Calculated properties

According to WC, Hf2CN in Pmmn has a density of states within about 0.2 eV of the Fermi level of 0.190 states/eV per atom.

According to PBEsol, AsIrTe in P2_13 has a volume of 20 Å³ per atom.

According to HSEsol, 1T-HfSe2 in P-3m1 has a calculated smallest direct gap of 2.160 eV. As measured, HfSe2 (P-3m1) has a smallest direct gap of 2.02 eV (1T, reflectivity).

According to rVV10, B4CCl6O in R3m has a lowest optical phonon at the zone centre (negative if imaginary) of 32.57 cm⁻¹.

At the PBEsol level, FSSr in C2/m shows an electron effective mass of 2.12 electron masses.

At the r2SCAN level, Ba2TiTaO6 (barium titanium tantalum oxide) in P4/mmm shows a volume of 13 Å³ per atom.

According to LDA, MnFe2Si (manganese iron silicide) in Fm-3m (+0.8% biaxial strain in the (110) plane) has a density of states within about 0.2 eV of the Fermi level of 1.010 states/eV per atom, a mean Fermi velocity of 1.337 10⁵ m/s, a spin polarisation near the Fermi level of 96.37 % and a largest spin moment on one atom of 2.305 μB.

At the mTASK level, CHfN2Ti3 in Imm2 shows a density of states within about 0.2 eV of the Fermi level of 0.556 states/eV per atom.

According to TASK, NaAg3TiS4 (sodium silver titanium sulfide) in P-43m has an electron effective mass of 2.41 electron masses.

At the r2SCAN level, LaCo2Ga2B (lanthanum cobalt gallium boride) in P4/mmm (+2.25% shear strain between [100] and [001]) shows a density of states within about 0.2 eV of the Fermi level of 0.406 states/eV per atom, a spin polarisation near the Fermi level of 41.32 %, a largest spin moment on one atom of 0.917 μB, an energy relative to the unstrained cell of 2.117 meV/atom and a shear stress of 1.992 GPa.

According to HSE06, ordered Mg0.5Zn0.5O in P3m1 (+2% biaxial strain in the (0001) plane) has a calculated smallest direct gap of 3.363 eV. Experiment gives Mg0.5Zn0.5O (alloy, P63mc) a band gap of 4.5 eV (film).

According to PET-OMat-S (machine-learned potential), FeCu4S4 (iron copper sulfide) in I-42m (at 3 GPa) (remark: without LO-TO splitting) has a highest zone-center phonon of 354 cm⁻¹.

According to PBEsol+D3, MgZn2In2Se6 (magnesium zinc indium selenide) in P1 has a calculated band gap of 0.8 eV.

According to r2SCAN, Zr5AlC2 (zirconium aluminum carbide) in P-6m2 has a formation energy of -0.7 eV per atom.

At the PBEsol level, barium zinc oxide (BaZnO2) in R-3m (at 1 GPa) shows a change in volume of -1.872 %.

According to r2SCAN, Cd2AgSn intermetallic in F-43m has a density of states within about 0.2 eV of the Fermi level of 0.478 states/eV per atom and a mean Fermi velocity of 10.86 10⁵ m/s.

At the PBEsol level, Sc2Se in P63/mmc shows a density of states within about 0.2 eV of the Fermi level of 1.729 states/eV per atom, a Drude plasma energy (mean over directions) of 2.541 eV, a Drude plasma energy (in the basal plane) of 2.224 eV, a Drude plasma energy (along c) of 3.078 eV, a resistivity times mean free path, ρλ (mean over directions) of 13.56 10⁻¹⁶ Ω m² and a resistivity times mean free path, ρλ (in the basal plane) of 15.70 10⁻¹⁶ Ω m².

According to AM05, NiAl4Si (nickel aluminum silicide) in P4/mmm (on the lattice of PtAl4Si) has a density of states within about 0.2 eV of the Fermi level of 0.347 states/eV per atom.

According to r2SCAN, AlB4N3P2 in R3m (-3% biaxial strain in the (0001) plane) has a lattice constant a of 2.872 Å, a lattice constant c of 36.37 Å, a density of 3.339 g/cm³, a mean distance to the nearest neighbour of 1.696 Å, a shortest distance from B to its first shell of neighbours of 1.545 Å and a longest distance from B to its first shell of neighbours of 1.961 Å.

According to rVV10, Cu2HgO4 in I41/amd (remark: doubtful: it includes the strain energy of another functional's geometry) has a formation energy of -0.5 eV per atom.

According to PET-MAD-S 1.6 (machine-learned potential), molybdenum diphosphide (MoP2) in Cmc2_1 (-1% biaxial strain in the (100) plane) (remark: without LO-TO splitting) has a highest zone-center phonon of 497 cm⁻¹.

According to HSE06, MgLaGa2 in P4/mmm has a volume of 23 Å³ per atom.

According to PBEsol, Al3AsSb2 in Imm2 (remark: without LO-TO splitting) has a highest zone-center phonon of 342 cm⁻¹.

At the PBEsol level, BaCrNiAs2 in I-4m2 shows a density of states within about 0.2 eV of the Fermi level of 0.523 states/eV per atom, a spin polarisation near the Fermi level of 52.02 % and a largest spin moment on one atom of 2.059 μB.

According to HSE06, α-elemental bismuth (+1.6% biaxial strain in the (11-20) plane, other dimensions held) has a density of states within about 0.2 eV of the Fermi level of 0.049 states/eV per atom, an energy relative to the unstrained cell of 4.130 meV/atom and a mean in-plane stress, positive in tension of 1.085 GPa.

According to PET-OMat-S (machine-learned potential), Cu2HfS3 (copper hafnium sulfide) in P2_1/m has a volume of 19 Å³ per atom.

At the PET-OMat-S (machine-learned potential) level, OsGaCl6 (osmium gallium chloride) in R-3m (remark: not the ground state) shows an elastic constant C44 of 1.28 GPa, a highest zone-centre vibration of the computed cell of 329.2 cm⁻¹ and a Poisson's ratio (Hill average) of 0.246.

According to PBEsol, BeZn3S4 (beryllium zinc sulfide) in P-43m has a lowest optical phonon at the zone centre (negative if imaginary) of 97.02 cm⁻¹, a mean electronic relative permittivity of 5.888, a mean lattice thermal conductivity at 300 K of 18.78 W/(m K), a mean lattice thermal conductivity at 300 K with a single isotope of each element of 20.26 W/(m K), a long-wavelength refractive index (mean over directions) of 2.426 and a birefringence (extraordinary less ordinary index) of 0.000.

According to HSE06, Mn2FePb in P4/mmm has a density of states within about 0.2 eV of the Fermi level of 0.261 states/eV per atom, a spin polarisation near the Fermi level of 0.89 % and a largest spin moment on one atom of 4.359 μB.

At the HSE06 level, AuCl2IKRb3 in Pm shows a calculated band gap of 3.7 eV.

At the r2SCAN level, 2H-metallic silver (+2.25% shear strain between [0001] and [11-20]) shows a density of states within about 0.2 eV of the Fermi level of 0.267 states/eV per atom, a mean Fermi velocity of 14.19 10⁵ m/s, an energy relative to the unstrained cell of 0.436 meV/atom and a shear stress of 0.504 GPa.

According to MS2, CaClI3Rb2 in Immm (remark: doubtful: it includes the strain energy of another functional's geometry) has a formation energy of -1.9 eV per atom.